DFT results

Q: What does r2SCAN meta-GGA give for silver antimonate (No. 12)?
A: The V/N is 14.3 Å³/atom.
Experimentally, AgSbO3 (Fd-3m) has a volume of 13.44 Å³/atom (298 K, diffraction).

Q: What does vdW-DF-cx give for silicon monotelluride (No. 36)?
A: The V/N is 27.3 Å³/atom.

Task: estimate the r2SCAN meta-GGA result for Co2AsP3 (No. 4).
Answer: V/N 13.5 Å³/atom

Q: What does r2SCAN meta-GGA give for Pt2SnGe (No. 59)?
A: The V/N is 18.7 Å³/atom.

Q: What does HSE06 hybrid DFT give for palladium(II) fluoride (No. 61)?
A: The V/N is 15.9 Å³/atom.
Measurements on PdF2 (P42/mnm) find a volume of 13.87 Å³/atom (diffraction).

Q: What does r2SCAN+rVV10 give for GdBi17Te17Se18S (P1)?
A: The V/N is 31.4 Å³/atom.

Task: estimate the r2SCAN meta-GGA result for Ag3TaO4 (No. 15).
Answer: V/N 13.9 Å³/atom

Q: What does r2SCAN meta-GGA give for Ba2Sr2Ca2H7Cl4F (No. 25)?
A: The V/N is 18.8 Å³/atom.

Q: What does r2SCANh give for Sr8HgSn7O24 (No. 2) (spin-paired calculation)?
A: The V/N is 13.3 Å³/atom.

Q: What does HSEsol give for RbTh2P3 (P-3m1)?
A: The V/N is 28.9 Å³/atom.

Task: estimate the r2SCAN meta-GGA result for AgMg6GaSe8 (No. 216).
Answer: V/N 26.2 Å³/atom

Task: estimate the r2SCAN meta-GGA result for Sr16Ta7MoO24N7F (Pm).
Answer: V/N 14.8 Å³/atom

Task: estimate the r2SCAN meta-GGA result for B11 TiAu.
Answer: V/N 16.8 Å³/atom
As measured, TiAu (Pm-3m) has a volume of 17.23 Å³/atom (diffraction).

Task: estimate the r2SCAN+rVV10 result for Zr4P2Te3 (No. 164).
Answer: V/N 23.7 Å³/atom

Q: What does r2SCAN meta-GGA give for Nb4Pt5Sn5 (No. 82)?
A: The V/N is 21.6 Å³/atom.

Task: estimate the r2SCAN+rVV10 result for TlAgCd2As2S6 (No. 121).
Answer: V/N 24.2 Å³/atom

Task: estimate the r2SCAN meta-GGA result for Tl2WO4 (Pnma).
Answer: V/N 20.4 Å³/atom

Task: estimate the r2SCAN meta-GGA result for Sc5Zr7Ni8Cu4Sn12 (Pm).
Answer: V/N 19.3 Å³/atom

Task: estimate the r2SCAN meta-GGA result for Ca3Lu2O6 (No. 164).
Answer: V/N 13.4 Å³/atom

Task: estimate the r2SCAN meta-GGA result for Ca3Re5O20 (No. 82).
Answer: V/N 14.4 Å³/atom

Q: What does r2SCAN meta-GGA give for La4SnBiON (No. 31)?
A: The V/N is 29.5 Å³/atom.

Q: What does DFT (PBEsol) give for Ta7Nb12N20 (No. 187)?
A: The V/N is 10.6 Å³/atom.

Q: What does r2SCAN meta-GGA give for Zn3BeSe4 (No. 215)?
A: The V/N is 21.3 Å³/atom.

Task: estimate the r2SCAN meta-GGA result for barium nitridoborate (No. 19).
Answer: V/N 19.4 Å³/atom
Experimentally, it has a volume of 19.25 Å³/atom (diffraction).